MgCl$_2$ (P4$_2$/mnm)
functional: DFT-PBE
static dielectric constant ε$_0$: 8.8

wurtzite GaN (P63mc), -1.2% biaxial strain in the (11-20) plane
functional: DFT-PBE
static dielectric constant ε$_0$: 10.6
measured: unstrained GaN (2H, P63mc): static permittivity = 9.9

O3-NaScO$_2$
functional: DFT-PBEsol
static dielectric constant ε$_0$: 15.8

MgZnO$_2$ (P-4m2), P = 12 GPa
functional: DFT-PBEsol
static dielectric constant ε$_0$: 6.6

AlN
functional: DFT-PBE
static dielectric constant ε$_0$: 8.7
measured: static permittivity = 8.5 (hexagonal)

fluorite CdF$_2$ (Fm-3m)
functional: RPBE
static dielectric constant ε$_0$: 10.7
measured: static permittivity = 8.33 (300 K, 100 kHz to 10 MHz)

Zn2GaAl3O8 (R-3m), on the lattice of Zn2InAl3O8
functional: DFT-PBEsol
static dielectric constant ε$_0$: 10.9

niningerite (MgS), +3.6% shear deformation between [001] and [110]
functional: DFT-r2SCAN
static dielectric constant ε$_0$: 14.5
measured: unstrained MgS (rock salt, Fm-3m): static permittivity = 11

SiGe$_2$N$_4$ (I-42d), biaxial ε$_∥$ = -0.5%, (001) plane
functional: DFT-PBEsol
static dielectric constant ε$_0$: 11.1

GeSiS$_2$Se$_2$ (C2)
functional: DFT (LDA)
static dielectric constant ε$_0$: 10.1

NaO (Immm), biaxial ε$_∥$ = -2.4%, (010) plane
functional: DFT-PBE
static dielectric constant ε$_0$: 4.9

NaLiH$_2$ (P4/mmm)
functional: DFT-PBEsol
static dielectric constant ε$_0$: 74.3

Zr2N2S (P63/mmc), -1.5% uniaxial strain along [1-100]
functional: DFT (LDA)
static dielectric constant ε$_0$: 21.8

ScIn3N4 (P-43m)
functional: DFT-PBEsol
remark: doubtful
static dielectric constant ε$_0$: 12.8

SnO$_2$ (P3$_2$21)
functional: DFT (LDA)
static dielectric constant ε$_0$: 10.3
measured: SnO2 (P42/mnm): static permittivity = 12.5

ScAlN$_2$ (P4/mmm)
functional: DFT-PBE
remark: doubtful
static dielectric constant ε$_0$: 95.9

orthorhombic MgSiN2 (Pna21)
functional: DFT-PBEsol
static dielectric constant ε$_0$: 8.8
measured: static permittivity = 10 (powder)

zinc-blende GeC (F-43m), -2.25% biaxial strain in the (110) plane, other dimensions held
functional: DFT-PBEsol
static dielectric constant ε$_0$: 10.6

LiCl (P6$_3$mc), uniaxial strain ∥ [0001]: +1.6%, transverse dimensions constant
functional: DFT-PBE
static dielectric constant ε$_0$: 4.9
measured: unstrained LiCl (Fm-3m): static permittivity = 11.95 (tabulated)

CdZn2S2Se (I-4m2), +2% uniaxial strain along [100]
functional: DFT-PBEsol
remark: doubtful
static dielectric constant ε$_0$: 10.0

ScIn2N3 (P3m1)
functional: DFT-PBEsol
remark: doubtful
static dielectric constant ε$_0$: 14.0

Al$_3$PAs$_2$ (P3m1), biaxial ε$_∥$ = -0.5%, (0001) plane
functional: DFT-PBEsol
static dielectric constant ε$_0$: 11.1

Al$_2$PAs (R3m), ε_[1-100] = -0.5%, uniaxial
functional: DFT-PBEsol
static dielectric constant ε$_0$: 11.0

Sn$_2$GeSiO$_8$ (Cmmm), biaxial ε$_∥$ = -0.5%, (010) plane
functional: DFT-PBEsol
static dielectric constant ε$_0$: 13.2

Mo$_2$S$_3$Se (P3m1), ε_[11-20] = -0.5%, uniaxial
functional: PBE+D3(BJ)
static dielectric constant ε$_0$: 13.5

AlSb (F-43m)
functional: DFT-PBE
remark: doubtful
static dielectric constant ε$_0$: 13.4
measured: static permittivity = 11.21 (cubic)

antifluorite Li$_2$S, biaxial ε$_∥$ = -2%, (001) plane
functional: DFT-PBEsol
static dielectric constant ε$_0$: 7.2

cubic MgO$_2$
functional: DFT (LDA)
static dielectric constant ε$_0$: 6.2

CaB$_2$SnO$_6$ (R-3)
functional: DFT-PBE
static dielectric constant ε$_0$: 9.2

cubic perovskite RbZnF$_3$, biaxial ε$_∥$ = -1%, (110) plane
functional: DFT-PBEsol
static dielectric constant ε$_0$: 8.0

Mg$_2$SSe (P-4m2), +3.6% biaxial strain in (001), no Poisson relaxation
functional: DFT-PBE
static dielectric constant ε$_0$: 7.7

LiNbO2 (P63/mmc), +1% biaxial strain in the (0001) plane, other dimensions held
functional: DFT-PBE
static dielectric constant ε$_0$: 16.9